Simulation summary

Q: What does r2SCAN meta-GGA give for Fe6GeSi (P4/mmm) (-2% biaxial strain in the (001) plane)?
A: The magnetization M is 1.9 μB per atom.

Task: estimate the CHGNet 0.3.0 (machine-learned potential) result for silicon dioxide (P6_322, #182) ((11-20) biaxial strain, ε = -1.5%).
Answer: V/N 16 Å^3/atom
In experiments on unstrained SiO2 (P3221), the volume is 13.03 Å³/atom (diffraction).

Task: estimate the AM05 result for fluorite-type Sn2Pt.
Answer: average DOS within approximately ±0.2 eV of the Fermi level 0.332 states/eV per atom, mean magnitude of the group velocity on the Fermi surface 9.074 10⁵ m/s, Hill-averaged shear modulus GH 28.07 GPa, VRH Young's modulus 77.41 GPa, stiffness matrix element C11 151.8 GPa and stiffness matrix element C12 84.09 GPa

Task: estimate the r2SCAN+SOC result for wurtzite indium(III) antimonide (from an initial WZ structure).
Answer: V/N 35 Å^3/atom
When InSb (F-43m) is measured, the volume is 34.12 Å³/atom (diffraction).

Q: What does r2SCAN meta-GGA give for Li2CdSb (Fm-3m)?
A: The V/N is 19 Å^3/atom.

Q: What does DFT (PBEsol) give for MoTiN2 (P-3m1, #164) (cell parameters taken from WMoN2)?
A: The mean nearest-neighbour (NN) spacing is 2.154 Å and the mean Ti-site bond distance (CN = 6) is 2.142 Å.

Q: What does PBE+D3(BJ) give for SnVS4 (P3m1, #156) ((0001) biaxial strain, ε = -1.5%)?
A: The max. atomic spin moment ms is 1.085 μ_B, the energy relative to the unstrained structure is 4.985 meV atom⁻¹ and the direction-averaged in-plane stress σip (positive for tension) is -2.644 GPa.

Q: What does PET-OMAD-S (machine-learned potential) give for ordered Ga0.5Al0.5N (P3m1, #156) (P3m1 chemical order, 17% hetero-pairs)?
A: The V/N is 11 Å^3/atom.